delafossite silver indium oxide(11-20) (4.9 Å thick film) was studied in DFT (PBEsol), where its electron affinity (EA) equals 4.5 eV.

Within PBEsol+D3(BJ), intermetallic AuCu(11-20) (P-6m2) (5.7 Å thick film) is found to have a near-Fermi-level density of states (DOS, window half-width ≈ 0.2 eV) of 0.286 states/eV per atom.

intermetallic MnFe6 (C2/m) was studied in PET-OMat-S (machine-learned potential), where its V/N equals 11 Å³/atom.

Within DFT (PBE), Cd3SSeTe (Imm2) is found to have a calculated E_g (direct) of 0.465 eV.

Within DFT (PBEsol), NiAs-type nickel bismuthide is found to have a near-Fermi-level density of states (DOS, window half-width ≈ 0.4 eV) of 0.604 states/eV per atom.

Within DFT (PBEsol), the (001) surface plane of scandium gallium nitride (Sc2GaN3) (I4/mmm) (6.6 Å thick film) is found to have an IP of 3.5 eV.

A sheet of orthorhombic GeS (Pnma) (3 layers) was studied in rev-vdW-DF2, where its IP equals 5.1 eV. When GeS (orthorhombic (GeS-type, Pnma)) is measured, the ionisation energy is 5.7 eV (photoemission).

The (11-20) surface plane of gallium aluminum nitride (Ga2AlN3) (P3m1) (9.5 Å thick film) was studied in r2SCAN+rVV10 (remark: doubtful: it includes the strain energy of another functional's geometry), where its surface energy per unit area equals 2.3 J m-2.

intermetallic TaTiRu2(110) (P4/mmm) (8.8 Å thick film) was studied in DFT (PBE), where its surface energy per unit area equals 2.2 J m-2.

Within DFT (PBE), the (11-20) surface plane of sodium lithium antimonide (Na3Li3Sb2) (P3m1) (10.1 Å thick film) is found to have an average nearest-neighbor distance of 2.887 Å, a separation of the film's two opposite outermost atomic planes of 8.295 Å and a shortest interatomic distance of 2.645 Å.

ditantalum pentoxide (Ta2O5) (Cmmm) was studied in DFT (PBEsol), where its calculated maximum gap around the Fermi energy equals 2.165 eV and its calculated HOMO-LUMO gap equals 2.165 eV. As measured, Ta2O5 (Amm2) has a band gap of 4.0 eV (powder, diffuse reflectance).

Within DFT (PBEsol), the (100) surface plane of titanium vanadium oxide (TiVO4) (Cmmm) (6.4 Å thick film) (remark: doubtful) is found to have a work function φ of 5.3 eV.

Within DFT (r2SCAN), the (11-20) surface plane of lithium tin arsenide (LiSn2As2) (R-3m) (6.0 Å thick film) (remark: doubtful: it includes the strain energy of another functional's geometry) is found to have a surface energy per unit area of 0.6 J m-2.

A neutral Au-on-Al antisite in Li2AuAlAs2 (R3m) (24-atom cell) was studied in PBE+D3(BJ), where its near-Fermi-level density of states (DOS, window half-width ≈ 0.4 eV) equals 0.180 states/eV per atom.

Within DFT (PBEsol), PdSeS (P212121) is found to have a V/N of 20 Å³/atom.

Within GFN1-xTB (tight binding), Ge7Si (C2/m) is found to have a calculated HOMO-LUMO gap of 0.153 eV.